Computed values

Within r2SCAN+SOC, Ti₄MgC₂P (space group P6̄m2) is found to have a mean atomic volume of 14.1 Å³/atom.
Experimentally, MgSb2O6 (P42/mnm) has a volume of 10.97 Å³/atom (diffraction). MgSb2O6 (space group C2/m) was studied in HSE06 hybrid DFT, where its mean atomic volume equals 12.3 Å³/atom.